1. Ac₂MgS₄ (Ama2): DFT (r2SCAN) formation energy -2.18 eV per atom
2. B3O3S (P-1): r2SCAN+rVV10 formation energy -1.93 eV per atom
3. K2TlBi (Fm-3m): DFT (r2SCAN) formation energy -0.33 eV per atom
4. Ru₂SbS₃ (C2/m): r2SCAN+rVV10 formation energy -0.56 eV per atom
5. AgCoF3 (P21/m): r2SCAN+U formation energy -1.88 eV per atom
6. KOs₂O₆ (Fd3̄m): DFT-PBEsol formation energy -1.27 eV per atom
7. MgMn₂N₂ (P4₂/nmc): DFT (r2SCAN) formation energy -0.57 eV per atom
8. vacancy-ordered double perovskite Cs2TeCl6 (Fm-3m): HSEsol formation energy -1.41 eV per atom
9. KTl (P6̄2m): DFT (r2SCAN) formation energy -0.14 eV per atom [experiment: KTl (Cmce): formation enthalpy -13.5 kcal/mol (298 K)]
10. Ge₂AsTe (R3̄m): r2SCAN+rVV10 formation energy -0.02 eV per atom
11. Mg₉Tl₂Pb₂ (P4/mmm): DFT (r2SCAN) formation energy -0.08 eV per atom
12. Li₂Mg(CO₃)₂ (C2): PBE0 formation energy -1.99 eV per atom
13. ordered Cs₀.₅Rb₀.₅LuO₂ (P6₃/mmc): hybrid DFT (HSE06) formation energy -2.70 eV per atom
14. delta-Ni2Al3 (P-3m1): DFT (r2SCAN) formation energy -0.64 eV per atom [experiment: formation enthalpy -283 kJ/mol (δ, 298 K)]
15. Cd(OH)Cl·H₂O (Cm): r2SCAN+rVV10 formation energy -1.18 eV per atom
16. RbBaPdS₇ (Cm): r2SCAN+rVV10 formation energy -0.84 eV per atom
17. LiLuTi₂O₆ (R3): DFT (r2SCAN) formation energy -3.30 eV per atom
18. Ca₃La₂Te₆ (R3̄m): r2SCAN+rVV10 formation energy -1.83 eV per atom
19. PbBi₂O₆ (P3̄1m): r2SCAN+rVV10 formation energy -1.04 eV per atom
20. Na5VO4(SO4) (Pmn21): DFT (r2SCAN) formation energy -2.15 eV per atom
21. CaNbN2 (P4/nmm): DFT (r2SCAN) formation energy -1.15 eV per atom
22. M-YTaO4 (C2/c): r2SCANh formation energy -3.58 eV per atom [experiment: formation enthalpy -2067 kJ/mol (powder, 298 K, oxide melt solution calorimetry)]
23. Na₂GeP₂ (Ibam): DFT (r2SCAN) formation energy -0.39 eV per atom
24. Re₂Co₃Be (P6₃/mmc), ISPIN = 1: DFT (r2SCAN) formation energy -0.01 eV per atom
25. LaVO₃(TeO₃) (P2₁), ISPIN = 1: r2SCAN+rVV10 formation energy -2.46 eV per atom
26. chalcopyrite BeSiAs₂ (I4̄2d): r2SCAN+rVV10 formation energy -0.30 eV per atom
27. SmBi₄ (P4/nbm): r2SCAN+rVV10 formation energy -0.18 eV per atom
28. Zn2Pt3O8 (R3m): DFT (r2SCAN) formation energy -0.88 eV per atom
29. LiFe2P2 (P-4m2): DFT (r2SCAN) formation energy -0.40 eV per atom
30. Ni₂BeSi (Fm3̄m): DFT (r2SCAN) formation energy -0.52 eV per atom
31. CsInSn2S6 (P-31m): DFT (r2SCAN) formation energy -0.81 eV per atom
32. Fe3Ni4As4 (P-43m): DFT (r2SCAN) formation energy -0.15 eV per atom